Computed values

SevenNet-0 (machine-learned potential) run on Ti4NbN5 [R-3m, no. 166], +3% strain applied along the [0001] axis finished: strain energy per atom = 5.649 meV/atom, σ (uniaxial, tension positive) = 6.463 GPa
SCC-DFTB (tight binding) run on 4H diamond (C), +0.8% strain applied along the [0001] axis finished: calculated band gap = 6.71 eV [experiment: unstrained C (phase not stated): band gap 5.4 eV]
DFT (LDA) run on Ti2Nb2Co5Ni [P4/mmm, no. 123], +1.5% strain applied along the [110] axis finished: calculated band gap = 0.00 eV
DFT-PBE run on Co6GeSi [P4/mmm, no. 123] finished: DOS within ~0.2 eV of EF = 1.488 states/eV per atom, spin polarization around the Fermi energy = -79.34 %, highest spin moment of any atom = 1.147 μB
revTPSS run on PtGe [F-43m, no. 216] finished: mean atomic volume = 21.5 A^3/atom [experiment: PtGe (Pnma): volume 16.08 Å³/atom (diffraction)]
DFT-PBE run on InN (remark: doubtful) finished: GH = 52.63 GPa, modulus of elasticity (Hill average) = 138.3 GPa, elastic tensor component C11 = 201.3 GPa, elastic tensor component C12 = 96.76 GPa, elastic tensor component C13 = 77.66 GPa, elastic tensor component C33 = 210.5 GPa [experiment: C12 104 GPa (298 K); InN (P63mc): C11 225 GPa (film, grazing-incidence inelastic x-ray scattering), C13 108 GPa (film, grazing-incidence inelastic x-ray scattering), C33 265 GPa (film, grazing-incidence inelastic x-ray scattering)]
DFT (LDA) run on Sn3SSe2 [Cmmm], +3.6% shear strain between [100] and [001] finished: calculated band gap = 0.00 eV
RPBE run on YIn2Al2N5 [Cm], +1% uniaxial strain along [010] finished: me* = 0.23 mₑ
PBE+U run on Fe2HgN2O8 [Fddd] finished: highest spin moment of any atom = 3.740 μB
DFT-PBE run on hexagonal LaCl3, biaxially strained by -1.6% in the (0001) plane finished: unit-cell edge length a = 7.471 Å, unit cell dimension c = 4.434 Å, mass per unit volume = 3.800 g/cm3, mean nearest-neighbour distance = 2.945 Å, d_min(Cl–first shell) = 2.945 Å, longest Cl–X distance (X = first-shell neighbor) = 3.448 Å [experiment: unstrained LaCl3 (P63/m): a = 7.483, c = 4.375 Å, density 3.86 g/cm³ (single crystal)]
PBE+U run on SrMnSi2O6 [C2/c, no. 15] finished: mean atomic volume = 12.5 A^3/atom
DFT-PBEsol run on Ni4N [P-43m, no. 215] finished: DOS within ~0.2 eV of EF = 0.894 states/eV per atom
DFT (LDA) run on InTe, two-dimensional structure finished: IP = 5.67 eV
RPBE run on galena (PbS) [Fm-3m, no. 225] finished: mean atomic volume = 28.2 A^3/atom [experiment: volume 26.15 Å³/atom (diffraction)]
DFT-PBEsol run on In3GaAl2Sb6 [P3m1, no. 156], biaxially strained by -1% in the (11-20) plane finished: strain energy per atom = 2.027 meV/atom, mean in-plane normal stress in the tension-positive convention = -0.911 GPa
DFT-PBEsol run on TiNb3Ru4 [P4/mmm, no. 123] finished: DOS within ~0.2 eV of EF = 1.130 states/eV per atom
PBE+D4 run on MgCdZn2O4 [Amm2, no. 38], +1.5% [010] uniaxial strain, lateral dimensions fixed finished: me* = 0.17 mₑ
PW91 run on ZrSiO4 [I4_1/amd, no. 141] finished: mean atomic volume = 11.2 A^3/atom [experiment: volume 10.86 Å³/atom (diffraction)]
DFT (LDA) run on CsGaO2 [Fd-3m, no. 227], under 10 GPa finished: calculated band gap = 3.54 eV
RPBE run on PdCuSn2 [Pnnm], on the lattice of AuCuSn2 finished: DOS within ~0.2 eV of EF = 0.484 states/eV per atom
rigid-ion Morse (force field) run on Ge3SiO8 [P2/m, no. 10], +0.8% strain applied along the [001] axis finished: mean atomic volume = 9.2 A^3/atom
RPBE run on Sr2TiSnO6 [I4/m, no. 87], +1.6% strain applied along the [100] axis finished: calculated minimum direct energy gap = 3.066 eV
DFT-r2SCAN run on InP finished: B0 = 67 GPa [experiment: bulk modulus 72.5 GPa]
DFT-HSE06 run on ZrTi2GeO8 [P2, no. 3], -1.5% strain applied along the [010] axis finished: calculated minimum direct energy gap = 4.308 eV